Calculated properties

PBE predicts that HfZrSi2S8 (I-4m2) has an atomic volume of 21.2 Å3/atom.
PET-OMat-S (machine-learned potential) gives Pb2Cd2SnTe5 (lead cadmium tin telluride) (R3m, no. 160) (-1.5% biaxial strain in the (0001) plane) an atomic volume of 31.8 Å3/atom.
rev-vdW-DF2 predicts that h-BN (P63/mmc) (at 6 GPa) has an atomic volume of 8.0 Å3/atom. In experiments on BN (P63/mmc) at ambient pressure, the volume is 9.04 Å³/atom (diffraction).
r2SCAN+D3(BJ) predicts that CuSe (Fm-3m) has an atomic volume of 16.3 Å3/atom. In experiments on CuSe (P63/mmc), the volume is 19.31 Å³/atom (diffraction).
PBE predicts that Ga2In3BN6 (P3m1, no. 156) (at 5 GPa) has an atomic volume of 12.6 Å3/atom.
PBE predicts that Co (Fm-3m) has an atomic volume of 10.9 Å3/atom. In experiments on it, the volume is 11.13 Å³/atom (diffraction).
PBEsol gives TaNbP2 (P-6m2) an atomic volume of 15.6 Å3/atom.
PBE+D3(BJ) gives ordered Cd0.5Hg0.5Se (P-4m2, no. 115) (+0.5% biaxial strain in the (001) plane) an atomic volume of 29.2 Å3/atom.